{"compound": "orthorhombic zinc metagermanate", "space_group": "No. 38", "method": "PBEsol", "remark": "without LO-TO splitting", "highest phonon wavenumber at q = 0 (without LO–TO splitting) [cm⁻¹]": 820}
{"compound": "Ta3Ag2Au", "space_group": "C2/m", "method": "PBEsol", "ρ [g/cc]": 15.65, "average nearest-neighbor distance ⟨dNN⟩ [angstrom]": 2.823, "unit cell dimension a [angstrom]": 9.353, "b lattice parameter [angstrom]": 3.994, "lattice parameter c [angstrom]": 5.821, "conventional-cell β [degrees]": 111.2}
{"compound": "orthorhombic Na3VS2Se2", "space_group": "No. 42", "method": "PET-OMAD-S (machine-learned potential)", "cell volume per atom [Å³/atom]": 22.7}
{"compound": "monoclinic SrRuO4F", "space_group": "No. 12", "method": "r2SCAN", "softest optical mode frequency at q = 0 (negative if unstable) [cm⁻¹]": 23.64}
{"compound": "hexagonal In3AsO4", "space_group": "No. 173", "method": "SevenNet-0 (machine-learned potential)", "K0 [GPa]": 15}
{"compound": "SnGe", "space_group": "P-3m1", "system": "at 1 GPa", "method": "vdW-DF3-opt1", "remark": "without LO-TO splitting", "highest phonon wavenumber at q = 0 (without LO–TO splitting) [cm⁻¹]": 237}
{"compound": "monoclinic NaH2N", "space_group": "No. 5", "method": "WC", "formation energy from the elements [eV/atom]": -0.49, "experimental value": "NaH2N (rhombic, Fddd): formation enthalpy = -124 kJ/mol (298 K)"}
{"compound": "Ba2Bi3", "space_group": "Immm", "system": "-2% biaxial strain in the (001) plane", "method": "r2SCAN", "cell volume per atom [Å³/atom]": 38.1, "experimental value": "unstrained Ba2Bi3 (Immm): volume = 38.43 Å³/atom (293 K, diffraction)"}
{"compound": "LaSc2Zn", "space_group": "P4/mmm", "method": "r2SCAN+D3(BJ)-ATM", "remark": "doubtful", "Fermi-surface average of vF [10⁵ m/s]": 2.879}
{"compound": "trigonal Sr3OS2", "space_group": "No. 164", "method": "SevenNet-0 (machine-learned potential)", "ω_max(Γ) of the simulation cell [cm⁻¹]": 298.7}
{"compound": "tetragonal Lu2PdAg", "space_group": "No. 123", "system": "+1% uniaxial deformation along [110]", "method": "PBEsol+DMFT", "largest persistent d-electron local moment in the paramagnet [Bohr magnetons]": 0.025, "max. d-shell μ_inst [Bohr magnetons]": 0.763, "quasiparticle mass enhancement": 1.004}
{"compound": "trigonal Hf2Ti2O", "space_group": "No. 164", "system": "at the lattice parameters of Hf2Zr2O", "method": "HSE06", "N(E) within ~0.2 eV of EF [states/eV per atom]": 0.638}
{"compound": "Sc2NbSiO7", "space_group": "Cm", "method": "PBEsol", "softest optical mode frequency at q = 0 (negative if unstable) [cm⁻¹]": 119.5}
{"compound": "V4NiPd", "space_group": "Cmmm", "system": "-1.5% biaxial strain in the (001) plane", "method": "SevenNet-l3i5 (machine-learned potential)", "energy relative to the unstrained structure [meV per atom]": 2.331, "average in-plane stress (tensile positive) [GPa]": -1.782}
{"compound": "tetragonal ordered Mg0.5Cd0.5Te", "space_group": "No. 115", "system": "biaxial ε∥ = +3%, (001) plane", "method": "r2SCAN", "energy relative to the unstrained structure [meV per atom]": 6.888, "average in-plane stress (tensile positive) [GPa]": 1.065}
{"compound": "BaGaSb", "space_group": "P3m1", "method": "PBEsol", "remark": "without LO-TO splitting", "highest phonon wavenumber at q = 0 (without LO–TO splitting) [cm⁻¹]": 166}
{"compound": "monoclinic Lu2ScZrP4", "space_group": "No. 10", "method": "PBEsol", "softest optical mode frequency at q = 0 (negative if unstable) [cm⁻¹]": 97.01, "λep": 0.222, "electronic MFP λe (T = 300 K) [nm]": 13.85}
{"compound": "hexagonal aluminium oxide", "space_group": "No. 194", "method": "MS-PBEl", "cell volume per atom [Å³/atom]": 9.2, "experimental value": "Al2O3 (R-3c): volume = 8.47 Å³/atom (diffraction)"}
{"compound": "CuAl3Ga2O8", "space_group": "Imm2", "method": "r2SCAN", "cell volume per atom [Å³/atom]": 9.6}
{"compound": "rhombohedral CaTlSCl", "space_group": "No. 160", "method": "LDA", "cell volume per atom [Å³/atom]": 26.0}
{"compound": "Heusler GdPd2In", "system": "biaxial ε∥ = +1%, (001) plane", "method": "HSE06", "softest optical mode frequency at q = 0 (negative if unstable) [cm⁻¹]": 58.64}
{"compound": "L12 TaRh3", "method": "WC", "formation energy from the elements [eV/atom]": -0.63}
{"compound": "orthorhombic disilver trioxide", "space_group": "No. 43", "system": "-1.5% uniaxial deformation along [001]", "method": "HSE06", "unit cell dimension a [angstrom]": 10.47, "b lattice parameter [angstrom]": 12.80, "lattice parameter c [angstrom]": 3.761, "ρ [g/cc]": 6.950, "average nearest-neighbor distance ⟨dNN⟩ [angstrom]": 1.958, "shortest Ag nearest-neighbour distance [angstrom]": 1.935, "experimental value": "Ag2O3 (Fdd2): a = 10.49, b = 12.869, c = 3.664 Å (diffraction, on the paper's own axes); unstrained Ag2O3 (Fdd2): density = 7.084 g/cm³"}
{"compound": "trigonal AsP", "space_group": "No. 164", "system": "under 6 GPa pressure", "method": "HSE06+D3(BJ)", "remark": "without LO-TO splitting", "highest phonon wavenumber at q = 0 (without LO–TO splitting) [cm⁻¹]": 451}